YSeI (Pmmn), -2% (001) biaxial strain by LDA (VWN) → computed E_g 1.97 eV
AuSCl (P-1) by rVV10 → computed E_g 0.27 eV
AlPO4 (P21) by HISS → computed E_g 8.31 eV [experiment: AlPO4 (phase not stated): optical gap 8.1 eV]
MnRh2Al (Fm-3m) by HISS → computed E_g 0.00 eV
LaCo2Si (R-3m) by HISS → computed E_g 0.00 eV
AgNCO (P2_1/m), +1% (001) biaxial strain by HSE06+D3 → computed E_g 4.47 eV
strontium monoaluminate (C2) by DD-r²SCANH → computed E_g 7.97 eV [experiment: SrAl2O4 (P21): optical gap 6.5 eV (onset of fundamental absorption in VUV spectra)]
awaruite (Ni3Fe), uniaxially strained by -3% along [110], zero transverse strain by DFT (r2SCAN) → computed E_g 0.00 eV